Within DFT-HSE06, double perovskite Ba2CuOsO6 ((001)-plane biaxial strain: -3%) (remark: doubtful: the run may have ended in a false, metastable or unconverged electronic or spin state) is found to have a net spin moment of 0.10 Bohr magnetons per atom.
Within DFT-PBEsol, IrCo6Ag5 [Cmmm] is found to have a mean atomic volume of 13.5 Å³ per atom.
Within PET-MAD-S 1.6 (machine-learned potential), CsMg2Hg2As3 [Pmmm] is found to have a formation energy from the elements of -0.47 eV per atom.
Within DFT-PBEsol, AgCu5P [No. 123] ((100)-plane biaxial strain: +1.2%) is found to have a mean atomic volume of 13.2 Å³ per atom.
Within DFT-r2SCAN, Mo4AuGeC2 [No. 187] is found to have a mean atomic volume of 13.6 Å³ per atom.
Within PET-OMat-S (machine-learned potential), ScB6As7 [R3] (on the lattice of AlB6As7) is found to have a G_Hill of 54.86 GPa, a Young's modulus (Voigt–Reuss–Hill average) of 143.1 GPa, a second-order elastic constant C11 of 184.4 GPa, a second-order elastic constant C12 of 81.07 GPa, a second-order elastic constant C13 of 84.03 GPa and a second-order elastic constant C33 of 235.3 GPa.
Nb3Ga4 [No. 71] was studied in DFT-r2SCAN, where its bulk modulus K equals 155 GPa.
Within DFT-HSE06, W6NiGa [Pm-3] (+3.6% biaxial strain in the (110) plane, other dimensions held) is found to have a density of states N(E) averaged over approximately E_F ± 0.2 eV of 0.345 states/eV per atom.
SbSe [No. 44] ((010)-plane biaxial strain: -3%) was studied in rev-vdW-DF2, where its density of states N(E) averaged over approximately E_F ± 0.2 eV equals 0.101 states/eV per atom, its energy difference ΔE with respect to the unstrained lattice equals 22.21 meV atom⁻¹ and its average of the two in-plane principal stresses (tension taken as positive) equals -4.363 GPa.
Ag2NiGeSe4 [No. 82] (ferromagnetic) was studied in BLYP (remark: doubtful: it includes the strain energy of another functional's geometry), where its formation energy from the elements equals -0.15 eV per atom.
WIr2Co [No. 139] was studied in rVV10+SOC, where its net spin moment equals 0.33 Bohr magnetons per atom.
Within rev-vdW-DF2, tritin tetroxide [No. 14] (+1.5% uniaxial strain parallel to [001]) is found to have a mean atomic volume of 16.8 Å³ per atom.
MgLa2MoO6 [No. 148] was studied in SCAN, where its density of states N(E) averaged over approximately E_F ± 0.2 eV equals 0.448 states/eV per atom, its spin polarisation of the electronic states near the Fermi level equals 100 % and its highest spin moment of any atom equals 1.599 μ_B.
Within PET-OMAD-S (machine-learned potential), Sr2Pd2Ag [C2/c] is found to have a formation energy from the elements of -0.49 eV per atom.
Zr3S2Se2Te2 [No. 156] was studied in r2SCAN+D3(BJ), where its formation energy from the elements equals -1.29 eV per atom.
Within PET-OMat-S (machine-learned potential), Cd2HgZnSe4 [Imm2] is found to have a bulk modulus K of 45 GPa.
Within SCAN+rVV10, ZnCdSe4 [No. 14] is found to have a mean atomic volume of 22.4 Å³ per atom.
Experimentally, SO2 (Aea2) has a volume of 18.45 Å³/atom (143 K, diffraction). sulfur dioxide [No. 135] was studied in PET-OMAD-S+D3(BJ) (machine-learned potential), where its mean atomic volume equals 13.8 Å³ per atom.
Within DFT-HSE06, La4Cd4SiGe3 [No. 5] is found to have a formation energy from the elements of -0.60 eV per atom.
SrCaSSe [No. 160] was studied in SCAN+rVV10, where its formation energy from the elements equals -2.40 eV per atom.
CoNiGe2 [No. 11] was studied in DFT (LDA) (remark: doubtful: it includes the strain energy of another functional's geometry), where its formation energy from the elements equals -0.25 eV per atom.
Within PET-OMAD-S (machine-learned potential), Pt3AgZn2 [P4/mmm] (remark: without LO-TO splitting) is found to have a highest optical phonon frequency at Γ of 220 cm-1.
C6H12N3OP [No. 160] (at 8 gigapascals) was studied in DFT-r2SCAN, where its computed direct band gap equals 4.618 eV.
LiNbRuSi [No. 216] was studied in DFT-r2SCAN, where its computed direct band gap equals 1.622 eV.